Cd2Pb4I11Br in Pm by MGGAC -> calculated minimum vertical band gap 2.677 eV
C4H12F4O2S2Sn2 in P-1 by DD-r2SCANH -> calculated minimum vertical band gap 7.380 eV
Ca3SeTe2 in P-3m1 by HSE06 -> calculated minimum vertical band gap 3.358 eV, harmonic mean of the directional hole effective masses 0.361 m0, shear modulus (VRH average) 27.96 GPa, Hill-averaged Young's modulus 68.82 GPa, elastic constant C11 77.37 GPa, elastic constant C12 22.52 GPa
SnGe3Se2Te2 in R3m by LDA -> calculated minimum vertical band gap 0.544 eV
MgWS4 in P2/c by MN15-L -> calculated minimum vertical band gap 0.265 eV
HgScAlSe2Te2 in C2, same cell size and shape as HgAlGaSe2Te2 by MS0 -> calculated minimum vertical band gap 1.451 eV
Na2CdBr4 in Cmmm, uniaxially strained by -1.5% along [001] by LDA -> calculated minimum vertical band gap 3.013 eV
Cu2HgSnS3Te in Cm, +5.4% shear strain between [001] and [010] by mBEEF (remark: doubtful: the gap is so narrow that the bands may be crossed or inverted) -> calculated minimum vertical band gap 0.080 eV
SrCu2SiS4 in I-42m by evGW@r2SCAN -> calculated minimum vertical band gap 2.615 eV, median energy of optical excitations 7.293 eV [experiment: SrCu2SiS4 (P31): smallest direct gap = 3.4 eV (powder, diffuse reflectance)]
Ga4Al4Te3SeS4 in P3m1, -4.5% uniaxial strain along [11-20] by LDA -> calculated minimum vertical band gap 0.381 eV
magnesium indium oxide (MgIn2O4) in Cmce by HSEsol -> calculated minimum vertical band gap 2.153 eV
Ba3SrNi4O8 in Imm2, uniaxially strained by +1% along [001] by HSE06 -> calculated minimum vertical band gap 2.877 eV
BiInO3 in Pcca by r2SCAN -> calculated minimum vertical band gap 1.843 eV
Na2BeGeSb2 in P3m1 by HSE06 -> calculated minimum vertical band gap 1.391 eV
BSc3N4 in Imm2 by HSE12s -> calculated minimum vertical band gap 2.822 eV
Li3MoO3Cl3 in R3 by DD-r2SCANH -> calculated minimum vertical band gap 5.263 eV